| Formula | Space group | System | Method | Remark | Computed band gap E$_{g}$ [eV] | experiment |
|---|---|---|---|---|---|---|
| NaInSe$_{2}$ | R$\bar{3}$m | - | hybrid DFT (HSE06) | - | 1.88 | - |
| β-HfB$_{2}$O$_{5}$ | - | - | r2SCAN0 | - | 7.44 | - |
| FeSi-type OsSi | - | - | HSE06, corrected for spin-orbit coupling | - | 0.77 | band gap 0.34 eV (cubic) |
| Rb$_{2}$Cu$_{2}$TiS$_{4}$ | P4$_{2}$/mcm | - | hybrid DFT (HSE06) | - | 2.63 | band gap 2.19 eV (optical absorption) |
| LuN | Fm$\bar{3}$m | geometry optimized with r2SCAN | r2SCANh | - | 0.82 | band gap 1.55 eV (rock-salt) |
| CaI$_{2}$ | P$\bar{3}$m1 | - | DFT (r2SCAN) | - | 4.14 | band gap 6.0 eV |
| Na$_{3}$VB$_{6}$O$_{13}$ | P2$_{1}$2$_{1}$2$_{1}$ | geometry optimized with r2SCAN | PBE0 | it relaxed far from the starting structure | 5.95 | - |
| Ag$_{5}$IO$_{6}$ | R$\bar{3}$c | geometry optimized with r2SCAN | hybrid DFT (HSE06) | - | 1.09 | band gap 1.4 eV (optical) |
| ulexite (NaCaB$_{5}$O$_{6}$(OH)$_{6}$·5H$_{2}$O) | - | - | HSEsol | - | 7.08 | - |
| hexagonal Na$_{3}$Sb | - | cell and ions relaxed in r2SCAN+rVV10 | r2SCAN0 | - | 1.92 | band gap 1.1 eV (α) |
| Ba$_{4}$Ru$_{3}$O$_{10}$ | Cmce | - | LAK | - | 0.28 | - |
| zircon-type HoPO$_{4}$ | - | - | optB88-vdW | 4f levels left out | 6.02 | - |
| CoP$_{2}$ | P2$_{1}$/c | geometry optimized with r2SCAN | r2SCANh | - | 0.93 | band gap 0.34 eV (powder, temperature dependence of resistivity) |
| CsBiGeS4 | P21/c | on the r2SCAN+rVV10 structure | G0W0@r2SCAN | - | 3.04 | CsBiGeS4 (monoclinic): band gap 2.28 eV |
| FeOCl | Pmmn | - | PBE+U | - | 1.82 | band gap 1.9 eV |
| Ba2YInSe5 | Cmc21 | on the r2SCAN+rVV10 structure | hybrid DFT (HSE06) | - | 2.04 | band gap 2.31 eV (powder, diffuse reflectance) |